Q: What does HSE06@PBE give for Cs3KRb2Cl3Br3 in Cmm2 (+3.6% biaxial strain in the (010) plane, other dimensions held)?
A: The computed band gap is 5.09 eV.

Q: What does r²SCANh give for 2H-CuAlO2 in P63/mmc?
A: The computed band gap is 3.17 eV.

Task: estimate the GW (G0W0 from PBE) result for KInClBr in P4mm, no. 99.
Answer: computed band gap 4.01 eV

Q: What does PBE0@PBE give for a sheet of GaSe (+0.75% biaxial strain in its plane)?
A: The computed band gap is 3.29 eV.

Task: estimate the PBE+D3(BJ) result for magnesium tin oxide (MgSn₅O₆) in P4mm, no. 99 (under biaxial strain of +0.8% in the (001) plane).
Answer: computed band gap 0.59 eV

In the lab, WSSe (P3m1) shows an optical gap of 1.84 eV (film, 1 layer, photoluminescence band centre).
Q: What does GW (G0W0 from PBE) give for WSSe in P3̄m1, no. 164 (under biaxial strain of -1.2% in the (0001) plane) (remark: doubtful)?
A: The computed band gap is 1.38 eV.

Q: What does DFT-PBE give for Ti₃Ru₂Al₃ intermetallic in Pmm2, no. 25 (uniaxial strain ∥ [100]: +0.8%)?
A: The computed band gap is 0.00 eV.

Q: What does DFT-PBEsol give for yttrium scandium indium nitride (YSc₂In₂N₅) in Cm, no. 8?
A: The computed band gap is 1.40 eV.

Q: What does PW91 give for cubic PbTiO3 in Pm-3m?
A: The computed band gap is 1.61 eV.

Q: What does SCAN give for rhenium molybdenum sulfide (ReMo₃S₈) in P6̄m2, no. 187?
A: The computed band gap is 0.00 eV.

Q: What does DFT-PBEsol give for LaYH₆O₆ in P6̄, no. 174 (lattice parameters set to YInH₆O₆ values)?
A: The computed band gap is 3.91 eV.

As measured, ZrO2 (phase not stated) has a band gap of 5.8 eV (gate oxide).
Task: estimate the HSE06@PBE result for rutile-type zirconium oxide (under biaxial strain of -2.25% in the (001) plane).
Answer: computed band gap 5.64 eV

Task: estimate the hybrid DFT (HSE06) result for ordered AlSe₀.₈₇₅S₀.₁₂₅ in Cm, no. 8 (lattice parameters set to Ga₈Se₇S values).
Answer: computed band gap 1.63 eV

Q: What does DFT-PBE give for zinc silicon nitride in P3m1, no. 156 (uniaxial strain ∥ [0001]: +2%)?
A: The computed band gap is 0.55 eV.

Task: estimate the HSE03 result for Sn₃GeSi₂ in P3m1, no. 156 ((101̄0)-plane biaxial strain: +1%, cell clamped out of plane) (remark: doubtful: the gap is so narrow that the bands may be crossed or inverted).
Answer: computed band gap 0.07 eV

Q: What does DFT (LDA) give for ZnIn2SnO6 in P-6m2 (at 5 GPa)?
A: The computed band gap is 0.00 eV.

Task: estimate the r²SCAN+rVV10 result for ordered GeSe₀.₅Te₀.₅ in Pmn2₁, no. 31 (shear strain of +3.38% between the [001] and [010] directions).
Answer: computed band gap 0.48 eV

Q: What does SCAN give for Cu₂SnPAs in P4mm, no. 99?
A: The computed band gap is 0.00 eV.

When HfO2 (monoclinic, P21/c) is measured, the band gap is 5.7 eV.
Q: What does DFT-PBEsol give for HfO2 in P42/nmc?
A: The computed band gap is 4.68 eV.

Q: What does PBEsol+D3 give for a freestanding sheet of bismuth indium selenide (BiInSe₃)?
A: The computed band gap is 1.10 eV.

Task: estimate the HSE06@PBE result for ordered Sn₀.₂₅Ge₀.₂₅Si₀.₅O₂ in Pm, no. 6.
Answer: computed band gap 4.23 eV

Q: What does DFT (r2SCAN) give for Ti4VN5 in R-3m (+2.25% biaxial strain in the (11-20) plane)?
A: The computed band gap is 0.00 eV.

Task: estimate the DFT-PBEsol result for zirconium niobium oxide (ZrNbO₄) in P2₁/m, no. 11.
Answer: computed band gap 0.00 eV

Task: estimate the DFT-PBEsol result for thallium titanium sulfide (TlTi₅S₈) in C2/m, no. 12.
Answer: computed band gap 0.00 eV

As measured, YTaO4 (phase not stated) has an optical gap of 5.1 eV (absorbance spectrum).
Task: estimate the HSEsol result for yttrium tantalate in P4̄m2, no. 115.
Answer: computed band gap 3.83 eV

Task: estimate the hybrid DFT (HSE06) result for strontium titanium ruthenium oxide (Sr₂TiRuO₆) in I4/m, no. 87 (under biaxial strain of +2.4% in the (001) plane).
Answer: computed band gap 0.00 eV

Experiment gives unstrained BaTiO3 (P4mm) a band gap of 3.4 eV (bulk).
Task: estimate the GW (G0W0 from PBE) result for orthorhombic barium titanium oxide (under biaxial strain of -0.75% in the (010) plane).
Answer: computed band gap 3.61 eV

Experiment gives unstrained HfSiO4 (amorphous) a band gap of 6.0 eV.
Q: What does AM05 give for hafnium orthosilicate in Ima2, no. 46 (uniaxial [100] strain of +1%, laterally clamped)?
A: The computed band gap is 5.05 eV.

As measured, SnSSe (alloy, P-3m1) has a band gap of 1.59 eV (nanostructure, diffuse reflectance).
Task: estimate the PBE0 result for Janus SnSSe in P3m1, no. 156.
Answer: computed band gap 2.08 eV

Q: What does DFT (LDA) give for a freestanding sheet of zirconium vanadium tungsten selenide (Zr₂VWSe₈) (lattice parameters set to Zr₂VWS₈ values)?
A: The computed band gap is 0.00 eV.

Task: estimate the DFT-PBEsol result for cobalt nickel boride (CoNi₃B₂) in Fmm2, no. 42 (uniaxial strain ∥ [001]: +2%).
Answer: computed band gap 0.00 eV

Q: What does DFT-PBE give for vanadium tungsten silicide (VWSi₄) in C2/m, no. 12 (under biaxial strain of +2% in the (001) plane)?
A: The computed band gap is 0.00 eV.